Simulation summary

- Ti11Li7O24 (C2/m): r2SCAN bulk modulus 127 GPa
- NaBa4Al2B8O18Br3 (P42nm): PBEsol ΔSCF, scaled to measurement estimated energy of Ce³⁺'s lowest 4f-5d absorption 3.86 eV
- IrO3 (R-3c): r2SCAN net magnetic moment 0.0 μB per atom
- NiTaB2 (100) surface (Pnma), NSP calculation: r²SCAN+rVV10 surface energy 3.6 J/m²
- Ra11Sb10 (Immm): r²SCAN+rVV10 formation energy -1.1 eV per atom
- ZrHf2N4 (Cmcm): HSE06 calculated least direct gap 0.97 eV, calculated band gap with spin-orbit coupling 0.71 eV
- InMg2N (P63/mmc): r2SCAN net magnetic moment 0.0 μB per atom
- InB3O6 (C2): HSE06 formation energy -2.3 eV per atom
- NbNiOs (P63/mmc): r²SCAN+rVV10 formation energy -0.3 eV per atom
- Al2Co21B6 (Fm-3m), dilute Cr impurity: r2SCAN heat of solution of Cr 0.04 eV, heat of solution of Cr at saturation 0.32 eV, change of volume by one atom of Cr -0.6 Å³
- Ag4SnP10 (R3m), (0001) surface: r2SCAN surface energy 0.5 J/m²
- NbBi24Sb7S48 (P1): r²SCAN+rVV10 formation energy -0.4 eV per atom
- KNa2BaFeTi3Si4O18 (P1), neutral O vacancy: r²SCAN+U change of the net moment by a vacancy 0.00 μB
- MnY20Si11 (Amm2): r2SCAN (remark: the magnetic order is undecided) net magnetic moment 0.0 μB per atom
- Mg17Zn9MoO27 (R3m), (11-1) surface: r2SCAN surface energy 0.8 J/m²
- In2CdGeAs4 (I-4): r²SCAN+rVV10 bulk modulus 61 GPa